| compound | space group | case | expt. | functional | remark | result |
|---|---|---|---|---|---|---|
| MgGeN2 | No. 156 | -0.75% biaxial strain in the (0001) plane | MgGeN2 (Pna21): band gap = 4.28 eV (film, optical transmittance) | PBEsol | - | calculated E_gap 0.2 eV |
| rock salt LaTe | - | - | volume = 33.11 Å³/atom (diffraction) | SevenNet-l3i5 (machine-learned potential) | - | mean atomic volume 34 A^3/atom |
| t-ZrO2 | - | - | - | SevenNet-0 (machine-learned potential) | - | E − E(P21/c) 41.45 meV atom⁻¹ |
| Fe2Ni | No. 164 | +2% biaxial strain in the (0001) plane | - | WC | - | calculated E_gap 0.0 eV |
| BaCu2PI | No. 107 | - | - | PW91 | - | calculated E_gap 0.3 eV |
| bct Sn | No. 139 | - | bulk modulus = 56.65 GPa (body-centered tetragonal, high-pressure phase, extrapolated to zero pressure, diamond anvil XRD) | LDA | - | incompressibility 58 GPa |
| TaTi2Al6 | No. 21 | - | - | r2SCAN | - | formation energy from the elements -0.1 eV per atom |
| HfSnS4 | No. 15 | - | - | r2SCAN | - | formation energy from the elements -1.0 eV per atom |
| TiTaNbN3 | No. 5 | - | - | LDA | - | mean atomic volume 10 A^3/atom |
| CsSrWNbO6 | No. 216 | - | - | PBE | - | calculated E_gap 0.0 eV |
| Mn3Co3Pt2 | No. 115 | +0.5% uniaxial strain along [001] | - | PET-OMat-S (machine-learned potential) | - | E_strain 0.175 meV atom⁻¹; applied uniaxial stress (σ > 0 for tension) 0.906 GPa |
| nickeline (NiAs) | No. 194 | on the lattice of MnAs | - | PBEsol | - | mean NN distance 2.465 angstrom; average nearest-neighbor distance at the 8-coordinate Ni site 2.519 angstrom |
| SrCaSn2O6 | No. 44 | - | - | PBEsol | - | calculated E_gap 2.1 eV |
| Sr2TiRuO6 | No. 123 | +0.75% biaxial strain in the (001) plane | - | PBE | - | a 5.652 angstrom; cell length c 3.871 angstrom; mass per unit volume 5.642 g/cm³; mean NN distance 2.122 angstrom; minimum first-shell coordination distance d_min of O 1.935 angstrom; maximum first-shell O–neighbour separation r_max 2.018 angstrom |
| CaCu5-type LaNi5 | - | +0.5% biaxial strain in the (0001) plane | - | r2SCAN | - | average DOS within approximately ±0.2 eV of the Fermi level 0.692 states/eV per atom; spin polarisation of the electronic states near the Fermi level -55.69 %; maximum site-projected spin moment 0.427 Bohr magnetons |
| Ba2FeNbO6 | No. 139 | - | - | RPBE | - | maximum site-projected spin moment 4.055 Bohr magnetons; energy measured from that of the P4/mmm ordering with an unlike-pair fraction of 33% -17.76 meV atom⁻¹ |
| PdAuBi8 | C222 | - | - | rev-vdW-DF2 | - | average DOS within approximately ±0.2 eV of the Fermi level 0.575 states/eV per atom |
| Sn3Ge4Si3 | No. 8 | +3% biaxial strain in the (11-20) plane | - | r2SCAN | - | maximum first-shell Sn–neighbour separation r_max 2.721 angstrom; relative change in the (11-20) interplanar spacing -1.624 % |
| TiVO4 | No. 119 | at 8 GPa | - | LAK | - | net magnetization 0.2 μB/atom |
| Na3LiNb4O12 | No. 5 | +1.5% biaxial strain in the (001) plane, other dimensions held | - | PBEsol | doubtful | direction-averaged hole mass mh (harmonic mean) 2.569 mₑ |
| MoSSe | Cm | +1% biaxial strain in the (100) plane | - | GFN1-xTB (tight binding) | doubtful: it relaxed to a cell whose proportions differ from the given one's by over 8% | mean atomic volume 19 A^3/atom |
| Sn3CdMgSe5 | No. 8 | - | - | PET-MAD-S 1.6 (machine-learned potential) | - | incompressibility 43 GPa |
| Ni2PCl | No. 115 | +0.8% biaxial strain in the (110) plane | - | PET-OMat-S (machine-learned potential) | - | E_strain 0.662 meV atom⁻¹; mean in-plane stress σ∥ (positive = tensile) 0.852 GPa |
| Co2NiSi6 | No. 12 | C2/m order | - | r2SCAN | doubtful: it includes the strain energy of another functional's geometry | relative energy vs. Immm ordering 1.252 meV atom⁻¹ |